Ta5B2P (space group Fmmm, No. 69), Sn_Ta center (4-fold site), 1 of 20 replaced; PBEsol; substitutional energy: 4.01 eV
Zr3N4 (space group R-3m); PBEsol; volume per atom: 12.0 Å³/atom; vs experiment: Zr3N4 (I-43d): volume = 10.94 Å³/atom (diffraction)
LaNiGeN (space group P4/nmm); HSE06; near-Fermi-level density of states (DOS, window half-width ≈ 0.2 eV): 0.367 states/eV per atom
K2P3 (space group Fddd, No. 70), neutral V_K center (8-fold site), 40-atom simulation cell, P-rich chemical potentials; PET-OMat-S (machine-learned potential); defect formation energy: 0.02 eV
SrScSn, (100) surface slab, with a thickness of about 7 Å, orientation given in the ordered crystal's own axes; r2SCAN; near-Fermi-level density of states (DOS, window half-width ≈ 0.2 eV): 1.440 states/eV per atom
CrCo3, (0001) surface slab, thickness t ≈ 8 Å; LDA (remark: doubtful); WF: 5.44 eV
(11-20) Cd5SSe3Te surface (space group R3m, No. 160), 8.6 Å thick film; r²SCAN+SOC (remark: doubtful: it includes the strain energy of another functional's geometry); specific surface energy: 0.31 J/m^2
(110) RuPtZnAl surface (space group F-43m, No. 216), 17.0 Å thick film; HSE06; WF: 4.82 eV
Cs2K2TeSe (space group Imma, No. 74); PBEsol; K0: 15 GPa
(100) MgCd4Se5 surface (space group I-4, No. 82), 9.6 Å thick film; r²SCAN+D3(BJ); CBM depth below vacuum: 4.58 eV
NiP2 (space group Pnnm, No. 58); LDA; near-Fermi-level density of states (DOS, window half-width ≈ 0.4 eV): 0.272 states/eV per atom
WCr2, (10-10) surface slab, ~8 Å thick, outermost Cr replaced by V; HISS; near-Fermi-level density of states (DOS, window half-width ≈ 0.2 eV): 0.591 states/eV per atom
Ga3Al3N5As (space group P3m1, No. 156); PBEsol; near-Fermi-level density of states (DOS, window half-width ≈ 0.4 eV): 0.150 states/eV per atom
stannite-type Cu2ZnSnS4, Mn_Cu center, 25% Mn doping; r2SCAN; lattice constant a: 5.488 Å; unit-cell edge length c: 10.97 Å; mean dopant–neighbour distance over the 4 closest atoms: 2.396 Å; relative change in volume per atom: 4.232 %
TaMoSi, (010) surface slab, ~12 Å thick ({100} of the parent tetragonal lattice), outermost Ta replaced by V; PBEsol+DMFT; maximum PM-phase persistent d-shell moment: 0.997 Bohr magnetons; max. instantaneous d moment: 2.129 Bohr magnetons; effective mass enhancement: 1.369
(10-10) Hf2Mn3Ga surface (space group P6_3/mmc, No. 194), 4.2 Å thick film; r2SCAN; WF: 4.27 eV
MgIn2GeO6 (space group R3, No. 146), neutral V_Mg center, 40-atom supercell; r2SCAN; total magnetic moment per cell: 2 Bohr magnetons; largest local magnetic moment (spin contribution): 0.335 Bohr magnetons
MgHgZn6S4Se4 (space group Fmm2, No. 42); PET-OMat-S (machine-learned potential); heat of formation: -0.74 eV atom⁻¹
(110) LuPb2 surface (space group I4/mmm, No. 139), 10.9 Å thick film; r2SCAN; specific surface energy: 0.65 J/m^2
(100) InAu2Sb surface (space group Pmmn, No. 59), 8.8 Å thick film; r²SCAN+rVV10; WF: 4.53 eV
(010) MgHg2Te3 surface (space group Cc, No. 9), 20.6 Å thick film; PBEsol+D3(BJ); CBM depth below vacuum: 4.28 eV
CaZnAs (space group C2/m, No. 12); HSE06; calculated Eg^dir: 1.220 eV; directionally averaged hole effective mass (harmonic mean): 0.585 m_0
Mn2IrSi (space group F-43m); r2SCAN (remark: doubtful); lowest zone-centre optic mode frequency (negative when imaginary): 153.2 cm⁻¹
NbSeI3 (space group C2/c, No. 15), P_Se center, 1 of 8 replaced; r²SCAN+D3(BJ); lattice constant a: 7.197 Å; cell parameter along the b axis: 13.97 Å; unit-cell edge length c: 13.75 Å; mean dopant–neighbour distance over the 3 closest atoms: 2.407 Å; relative change in volume per atom: 0.315 %